DFT results

Task: estimate the r²SCAN+D3 result for 3R-Ta$_2$CS$_2$ [R-3m].
Answer: V/N 15.8 Å³ per atom

Q: What does r²SCAN+D4 give for monoclinic ordered Y$_3$BiSe$_{2.5}$S$_{3.5}$ [Pm]?
A: The V/N is 27.9 Å³ per atom.

In the lab, ZrNCl (R-3m) shows a volume of 17.29 Å³/atom (diffraction).
Q: What does r²SCAN+D4 give for β-ZrNCl?
A: The V/N is 17.5 Å³ per atom.

Task: estimate the DFT-PBE result for cubic K$_2$PdCl$_6$ (potassium palladium chloride) [Fm-3m].
Answer: crystal density 2.66 g/cm³, energy relative to competing phases -92 meV per atom and cohesive energy 2.76 eV/atom

Task: estimate the DFT (r2SCAN) result for rhombohedral CeLu$_2$WO$_6$ (cerium lutetium tungsten oxide) [R3].
Answer: total magnetic moment per atom 0.00 μB/atom

Task: estimate the DFT-PBE result for triclinic MnGa$_3$O$_6$ (manganese gallium oxide) [P-1].
Answer: crystal density 5.36 g/cm³, energy relative to competing phases 32 meV per atom and cohesive energy 4.80 eV/atom

Task: estimate the DFT-PBE result for tetragonal KLi$_2$FeO$_4$ (potassium lithium iron oxide) [I-42m].
Answer: V/N 12.8 Å³ per atom

Q: What does hybrid DFT (HSE06) give for cubic Rb$_2$ZrBr$_6$ (rubidium zirconium bromide) [Fm-3m]?
A: The calculated bandgap energy is 3.77 eV.

Q: What does an optimally tuned hybrid (PBE-based) give for LiRaF3 [Pm-3m]?
A: The tuned short-range Fock exchange fraction α is 42.5 % and the quadratic spread of the Wannier function used to tune the functional is 1.15 Å².

Task: estimate the r²SCAN+rVV10 result for orthorhombic RuI$_3$ (ruthenium iodide) [Pmmn] (no spin).
Answer: V/N 33.1 Å³ per atom

Q: What does DFT (r2SCAN) give for cubic Ti$_3$IrH$_3$ (titanium iridium hydride) [Pm-3n]?
A: The total magnetic moment per atom is 0.00 μB/atom.

Task: estimate the r²SCAN+D4 result for triclinic Si$_2$H$_5$Cl$_2$ [P1].
Answer: calculated bandgap energy 3.02 eV

Q: What does r²SCAN+U give for Be2CrF6 [C2/m]?
A: The crystal density is 2.47 g/cm³ and the energy relative to competing phases is 49 meV per atom.

Q: What does DFT (r2SCAN) give for tetragonal AgIn$_5$Se$_8$ (silver indium selenide) [P-42m]?
A: The heat of formation is -0.65 eV/atom.

Task: estimate the r²SCAN+rVV10 result for hexagonal KMo$_3$Te$_3$ (potassium molybdenum telluride) [P6$_3$/m].
Answer: bulk modulus B$_0$ 36 GPa

When Cs3BiCl6 (C2/c) is measured, the volume is 36.04 Å³/atom (diffraction).
Task: estimate the r²SCAN+rVV10 result for rhombohedral Cs$_3$BiCl$_6$ (cesium bismuth chloride) [R-3c].
Answer: V/N 38.9 Å³ per atom

Task: estimate the DD-r²SCANH with spin-orbit coupling result for orthorhombic Au1 Nb1 O4 Tl2 [Amm2].
Answer: calculated bandgap energy 2.61 eV

Measurements on SrZrO3 (Pm-3m) find a density of 5.48 g/cm³ (cubic, theoretical density).
Q: What does DFT (r2SCAN) give for cubic SrZrO$_3$?
A: The crystal density is 5.28 g/cm³, the energy relative to competing phases is 51 meV per atom and the cohesive energy is 6.74 eV/atom.

When MgSiO3 (R-3) is measured, the density is 3.8 g/cm³ (ilmenite, 298 K).
Task: estimate the DFT (r2SCAN) result for akimotoite (MgSiO$_3$) [R-3].
Answer: crystal density 3.81 g/cm³, energy relative to competing phases 109 meV per atom and cohesive energy 5.94 eV/atom

Q: What does DFT-PBE give for cubic intermetallic YPdPb [F-43m]?
A: The total magnetic moment per atom is 0.00 μB/atom.

Task: estimate the r²SCAN+rVV10 result for monoclinic Sb$_2$S$_3$ [P2$_1$].
Answer: total magnetic moment per atom 0.00 μB/atom

Q: What does DFT (r2SCAN) give for orthorhombic Rb$_2$VOF$_5$ [Imm2]?
A: The calculated bandgap energy is 3.34 eV.

Task: estimate the DFT (r2SCAN) result for orthorhombic Cu$_2$SiSe$_3$ [Imm2].
Answer: heat of formation -0.35 eV/atom

Q: What does DFT (r2SCAN) give for orthorhombic intermetallic LiCuAl$_2$ [Cmcm] (no spin)?
A: The heat of formation is -0.20 eV/atom.

Task: estimate the r²SCAN+U, with Gd³⁺ and U = 5 eV result for Gd2SnS5 [Pbam] (U: 5, valence: 3).
Answer: energy gap E$_g$ including the 4f states at the r2SCAN+U level 0.33 eV

Task: estimate the DFT-PBE result for tetragonal Cs$_3$CoBr$_5$ (cesium cobalt bromide) [I4/mcm].
Answer: maximum local magnetic moment 2.36 Bohr magnetons, net magnetization 0.00 T and FM stabilisation energy against the most favourable competing order 0.0 meV per magnetic atom

Task: estimate the evGW0 result for Rb2LiAlF6 [P63mc].
Answer: calculated bandgap energy 12.73 eV

Task: estimate the hybrid DFT (HSE06) result for orthorhombic LiAgO$_2$ (lithium silver oxide) [Pmna].
Answer: total magnetic moment per atom 0.00 μB/atom

Q: What does DFT (r2SCAN) give for cubic ordered Ba$_{0.25}$Ca$_{0.75}$Se [Pm-3m] (remark: the crystal is unstable)?
A: The reaction energy for release of solid selenium is 4.38 eV per Se atom.

Task: estimate the DFT (r2SCAN) result for tetragonal intermetallic CsSmPb [P4/nmm].
Answer: heat of formation -0.46 eV/atom

Task: estimate the r²SCAN+rVV10 result for monoclinic AgAuBr$_3$Cl [Cc].
Answer: total magnetic moment per atom 0.00 μB/atom

Task: estimate the DFT (r2SCAN) result for triclinic Mn$_3$GaV$_2$O$_8$ (manganese gallium vanadium oxide) [P1].
Answer: heat of formation -2.24 eV/atom